Calculated properties

* GeSi4 (R3m), -1.5% uniaxial strain along [11-20]: PBEsol lattice parameter along the a axis 3.870 Å, length of lattice vector c 47.52 Å, mass density 3.019 g/cm³, mean nearest-neighbor separation 2.356 Å, shortest Si–neighbor distance in the first coordination shell 2.348 Å, distance from silicon to the furthest atom in its first coordination sphere 2.400 Å
* Fe₇PtPd₆ (P4/mmm, no. 123): SevenNet-l3i5 (machine-learned potential) lowest ω_opt(Γ) (< 0 if imaginary) 28.68 cm-1
* ZrWCB (R3m, no. 160), +0.75% shear deformation between [0001] and [11̄00]: rev-vdW-DF2 electronic density of states near the Fermi level (within about 0.2 eV) 0.390 states/eV per atom, average Fermi velocity 4.623 10⁵ m/s, E_strain 0.449 meV atom⁻¹, shear stress 1.600 GPa
* NaAgO (I4/mmm, no. 139), I4/mmm before relaxation: r2SCAN E_f -0.94 eV atom⁻¹
* RbCdSb (P4/nmm, no. 129), +1.2% (001) biaxial strain: rSCAN E_strain 1.359 meV atom⁻¹, average in-plane normal stress (+ tensile, − compressive) 0.530 GPa
* Ti₄Ge₃C (Pm, no. 6): PET-OMAD-S (machine-learned potential) (remark: without LO-TO splitting) highest Γ-point phonon frequency 578 cm-1
* Pd₃Ni₃In₂Sb₂ (Pmm2, no. 25): LDA volume per atom 16.7 Å³/atom
* TaW6 (Fmmm), +2% biaxial strain in the (010) plane: EAM (force field) volume per atom 16.5 Å³/atom
* Sr₂FeOsO₆ (P4/mmm, no. 123), ordered, space group P4/mmm, 33% unlike pairs: r2SCAN spin polarization near the Fermi level 11.99 %
* Mg₂GeSiO₆ (R3, no. 146): HSE06@PBE calculated minimum vertical band gap 6.807 eV
* ZrTaCSi (P4/mmm, no. 123): PBE electronic density of states near the Fermi level (within about 0.2 eV) 0.397 states/eV per atom, average Fermi velocity 5.558 10⁵ m/s
* LaB₆ (Pm3̄m, no. 221), P = 2 GPa: PBEsol electronic density of states near the Fermi level (within about 0.2 eV) 0.126 states/eV per atom
* Sr3In3Si2TaO14 (P321): r2SCAN hole conductivity effective mass (directional harmonic mean) 4.015 m_e
* Ag₂PbSi (P6₃/mmc, no. 194): r2SCAN E_f 0.58 eV atom⁻¹
* La₂FeAlO₆ (P4/mmm, no. 123), P = 5 GPa: PBE lattice parameter along the a axis 3.794 Å, length of lattice vector c 7.653 Å, mass density 6.883 g/cm³, mean nearest-neighbor separation 2.049 Å, shortest La–neighbor distance in the first coordination shell 2.683 Å, distance from lanthanum to the furthest atom in its first coordination sphere 2.696 Å
* 8H-SiC, -0.8% (0001) biaxial strain: GFN1-xTB (tight binding) volume per atom 11.1 Å³/atom [measured: unstrained SiC (8-layer polytype, P63mc): volume = 10.34 Å³/atom (diffraction)]